DFT results

Q: What does r2SCAN+rVV10 give for rhombohedral intermetallic BaSrPd (space group R3) (NSP calculation)?
A: The formation enthalpy is -0.4 eV atom⁻¹.

Task: estimate the r2SCAN+rVV10 result for tetragonal hafnium oxysulfide (space group P4/nmm).
Answer: formation enthalpy -2.8 eV atom⁻¹

Task: estimate the DFT (r2SCAN) result for orthorhombic intermetallic ReTc (space group Pmma).
Answer: formation enthalpy 0.0 eV atom⁻¹

Q: What does DFT (r2SCAN) give for rhombohedral LuAlF6 (lutetium aluminum fluoride) (space group R-3)?
A: The formation enthalpy is -4.1 eV atom⁻¹.

Q: What does DFT (r2SCAN) give for trigonal Zr2TiN3 (zirconium titanium nitride) (space group P-3m1)?
A: The formation enthalpy is -1.9 eV atom⁻¹.

Task: estimate the DFT (r2SCAN) result for AuCu3-type ScPd3.
Answer: formation enthalpy -0.9 eV atom⁻¹

Task: estimate the DFT-PBE result for rhombohedral MnRhIrSi (manganese rhodium iridium silicide) (space group R-3m).
Answer: formation enthalpy -0.5 eV atom⁻¹

Task: estimate the DFT (r2SCAN) result for trigonal intermetallic Li4PtAg (space group P-3m1).
Answer: formation enthalpy -0.3 eV atom⁻¹

Task: estimate the r2SCAN+rVV10 result for orthorhombic bismuth tellurochloride (space group Pnma).
Answer: formation enthalpy -0.7 eV atom⁻¹
In experiments on BiTeCl (P63mc), the formation enthalpy is -165 kJ/mol (give or take 0.023, at 298 K, from vapour pressures).

Task: estimate the BEEF-vdW result for hexagonal SrAuSi (strontium gold silicide) (space group P-6m2).
Answer: formation enthalpy -0.6 eV atom⁻¹

Q: What does r2SCAN+rVV10 give for TlTaBr6Cl2 (space group P-1)?
A: The formation enthalpy is -1.0 eV atom⁻¹.

Q: What does DFT (r2SCAN) give for Li7Si2 (space group P-6m2)?
A: The formation enthalpy is -0.2 eV atom⁻¹.

Q: What does DFT (r2SCAN) give for CaZnGeO4 (space group I-4)?
A: The formation enthalpy is -2.2 eV atom⁻¹.

Task: estimate the DFT (r2SCAN) result for NaAlSeS (space group C2/c).
Answer: formation enthalpy -1.3 eV atom⁻¹

Q: What does DFT (r2SCAN) give for tetragonal intermetallic Y2Ru2In (space group P4/mbm)?
A: The formation enthalpy is -0.4 eV atom⁻¹.

Q: What does DFT (r2SCAN) give for rhombohedral ScReC2 (scandium rhenium carbide) (space group R3m)?
A: The formation enthalpy is -0.4 eV atom⁻¹.

Q: What does DFT-PBE give for cubic IrGaSi (iridium gallium silicide) (space group F-43m)?
A: The formation enthalpy is -0.4 eV atom⁻¹.

Task: estimate the DFT (r2SCAN) result for cubic intermetallic ZrTaTc2 (space group Fm-3m).
Answer: formation enthalpy -0.5 eV atom⁻¹

Q: What does DFT (r2SCAN) give for rhombohedral K2Na(SCN)3 (space group R3)?
A: The formation enthalpy is -0.5 eV atom⁻¹.

Q: What does DFT (r2SCAN) give for MgZn (space group P63/mmc)?
A: The formation enthalpy is -0.1 eV atom⁻¹.
In experiments on MgZn (phase not stated), the formation enthalpy is -17.6 kJ/mol.

Task: estimate the DFT (r2SCAN) result for Li2TiSiO5 (space group Pmn21).
Answer: formation enthalpy -2.9 eV atom⁻¹

Task: estimate the DFT (r2SCAN) result for hexagonal intermetallic ThAg2 (space group P6/mmm).
Answer: formation enthalpy -0.2 eV atom⁻¹

Q: What does DFT (r2SCAN) give for BaCu3TeS2 (space group Ama2)?
A: The formation enthalpy is -0.8 eV atom⁻¹.

Q: What does r2SCAN+rVV10 give for cubic Rb2AuIrBr6 (rubidium gold iridium bromide) (space group Fm-3m)?
A: The formation enthalpy is -0.9 eV atom⁻¹.